Calculated properties

Compound, Symmetry, Case, Functional, Result, measured
BaPb3S4, No. 221, -, r²SCAN+rVV10, formation energy from the elements -1.10 eV per atom, -
KCN2H, No. 8, -, r²SCAN, mean atomic volume 16.5 Å³/atom, -
Li2InGe, No. 225, -, "r²SCAN, from the optical spectrum", plasma frequency of the Drude term 7.37 eV, -
hafnium tritelluride (HfTe3), No. 63, -, rev-vdW-DF2, formation energy from the elements -0.43 eV per atom, -
YPd4In3, Im-3m, -, r²SCAN, mean atomic volume 18.4 Å³/atom, -
Li3Co2Ge2, R-3m, no spin, r²SCAN, mean atomic volume 12.5 Å³/atom, -
Ca2Mg5Pd3, P4/mbm, -, r²SCAN, spectral bandwidth of optical hyperbolicity 0.00 eV; chroma 19; lightness in CIE L*a*b* colour space 90; CIE a* -2; b* component in CIE L*a*b* color space 19; plasma energy (minimum over polarisation directions) 4.39 eV, -
sodium trithiophosphate (Na3POS3), No. 36, -, r²SCAN+rVV10, mean atomic volume 19.8 Å³/atom, volume = 20.36 Å³/atom (diffraction)